Calculated properties

With r2SCAN, we obtain for orthorhombic WRh5 (space group Amm2) a lattice constant a of 4.351 Å, a lattice constant b of 2.735 Å, a lattice constant c of 14.13 Å, a density of 13.80 g/cm³, a mean distance to the nearest neighbour of 2.673 Å and a shortest distance between two atoms of 2.665 Å.

Calculations on monoclinic Li12Cu3Se2Br13 (space group Cm) (far configuration) with HSE06 (remark: doubtful: the moment doesn't fit the electron count, so bands are partly filled on this k-mesh) yield a computed widest gap near the Fermi level of 3.072 eV, a computed gap between filled and empty levels of 0.000 eV, a net spin moment of the cell of 1 μB and a largest spin moment on one atom of 0.565 μB.

With PBEsol, we obtain for tetragonal DyAgTe2 (space group P-421m) a volume of 28.4 Å³ per atom.

With PBEsol, we obtain for the (110) surface of ZrSnS4 (space group Imma) (7.7 Å film) a surface energy of 0.42 J/m².

With HSE06, we obtain for the (101) surface of Sr2Ag (space group I4/mcm) (15.8 Å film) a computed band gap of 0.00 eV.

With HSE06, we obtain for the neutral Ga vacancy (site 1 of 2) in orthorhombic Ga3B2As5 (space group Imm2) (70-atom simulation cell) a computed widest gap near the Fermi level of 0.711 eV and a computed gap between filled and empty levels of 0.000 eV.

Calculations on a (110)-oriented surface of cubic HfTiMoCo (space group F-43m) (8.8-Å-thick slab) with MS-B86bl yield a density of states within about 0.2 eV of the Fermi level of 1.068 states/eV per atom.

With PBEsol, we obtain for the (010) surface of NbFeGe (space group Pnma) (3.8 Å film) an electron affinity of 4.47 eV.

With r2SCAN, we obtain for substitutional As on the P site in triclinic Y6SbP2Se3 (space group P-1) (substitution level 1/6) a lattice constant a of 4.102 Å, a lattice constant b of 8.286 Å, a lattice constant c of 9.219 Å, a mean distance from the doped site to its 6 nearest neighbours of 2.863 Å and a change in volume per atom of 0.427 %.

With HSE06, we obtain for monoclinic Sr8RhAu2 (space group C2/m) a density of states within about 0.4 eV of the Fermi level of 0.574 states/eV per atom.

As measured, InNbO4 (P2/c) has a volume of 11.96 Å³/atom (diffraction). With MACE-MPA-0 (machine-learned potential), we obtain for InNbO4 (space group C2/c) a volume of 12.3 Å³ per atom.

With mBEEF, we obtain for the (110) surface of ScPdAg (space group I4mm) (9.7 Å film) (remark: doubtful) a density of states within about 0.2 eV of the Fermi level of 0.531 states/eV per atom.

With r2SCAN, we obtain for neutral La on the Ca site in tetragonal Ca2LaAlN (space group P4/mmm) (30-atom simulation cell) a mean outward shift of the defect site's first shell of neighbours of -0.012 Å and a largest shift of a host atom of 0.083 Å.

Calculations on Nb substituting for Hf (site 1 of 3) in Hf5Rh4Zn (space group P4/mmm) (1 in 20) with PBEsol yield a density of states within about 0.4 eV of the Fermi level of 0.762 states/eV per atom.

With PBEsol, we obtain for Zr4RhGa (space group I422) a lowest optical phonon at the zone centre (negative if imaginary) of 75.86 cm⁻¹.

With PBEsol, we obtain for rhombohedral SrCa2Ga9 (space group R-3m) a lattice constant a of 5.634 Å and a mean distance from Ga to its 6 nearest neighbours of 2.764 Å.